{"formula": "LaYAl2O6", "sg": "No. 155", "case": "under uniaxial strain of +1.2% in the [0001] direction", "xc": "DFT-PBEsol", "energy relative to the unstrained structure [meV atom⁻¹]": 1.509, "longitudinal stress in uniaxial tension (+) or compression (−) [GPa]": 4.003}
{"formula": "Li2FeO3", "sg": "No. 36", "case": "(100)-plane biaxial strain: -1%", "xc": "DFT-PBEsol", "largest on-site spin moment [μB]": 2.630, "energy relative to the unstrained structure [meV atom⁻¹]": 1.278, "mean in-plane stress σ∥ (positive = tensile) [GPa]": -1.590}
{"formula": "Mo6SnAs", "sg": "No. 200", "xc": "DFT (LDA)", "D(E) averaged from about 0.2 eV below to about 0.2 eV above EF [states/eV per atom]": 0.606}
{"formula": "hexagonal-diamond Ge", "xc": "revPBE", "K0 [GPa]": 62, "experiment": "Ge (Fd-3m): bulk modulus 74 GPa (ultrasonic transit times to 6 GPa)"}
{"formula": "rutile WO2", "sg": "No. 136", "xc": "DFT (r2SCAN)", "D(E) averaged from about 0.2 eV below to about 0.2 eV above EF [states/eV per atom]": 0.231, "isotropic shear modulus μ (Hill approximation) [GPa]": 163.9, "modulus of elasticity (Hill average) [GPa]": 419.5, "elastic stiffness coefficient c11 [GPa]": 469.6, "elastic stiffness coefficient c12 [GPa]": 352.3, "elastic stiffness coefficient c13 [GPa]": 168.0}
{"formula": "HgIn", "sg": "No. 166", "case": "(0001)-plane biaxial strain: -1.2%", "xc": "DFT (r2SCAN)", "remark": "doubtful: the k-mesh, or the interpolation on it, may be too coarse", "out-of-plane strain normal to (0001) [%]": 0.984}
{"formula": "GeO", "sg": "No. 129", "xc": "HSEsol", "computed energy band gap [eV]": 1.4}
{"formula": "RuMoN2", "sg": "P-6m2", "xc": "TPSS", "D(E) averaged from about 0.2 eV below to about 0.2 eV above EF [states/eV per atom]": 0.835, "average vF [10⁵ m/s]": 3.201}
{"formula": "ordered Al0.25Ga0.75BNP", "sg": "No. 187", "case": "(0001)-plane biaxial strain: +3%", "xc": "PBE+D3(BJ)", "out-of-plane strain normal to (0001) [%]": -0.175}
{"formula": "SnSi2O6", "sg": "C2", "case": "-1.5% uniaxial strain along [100]", "xc": "rigid-ion Morse (force field)", "remark": "without LO-TO splitting", "highest phonon wavenumber at q = 0 (without LO–TO splitting) [cm⁻¹]": 1010}
{"formula": "InGaP2", "sg": "P3m1", "case": "+1.6% uniaxial strain along [0001], other dimensions held", "xc": "GFN1-xTB (tight binding)", "energy relative to the unstrained structure [meV atom⁻¹]": 2.796, "longitudinal stress in uniaxial tension (+) or compression (−) [GPa]": 2.283}
{"formula": "ordered Sn0.25Ge0.75S0.25Se0.75", "sg": "No. 6", "case": "[001] axis strained by +3%, remaining dimensions unchanged", "xc": "rev-vdW-DF2", "CBM effective mass [m₀]": 0.26}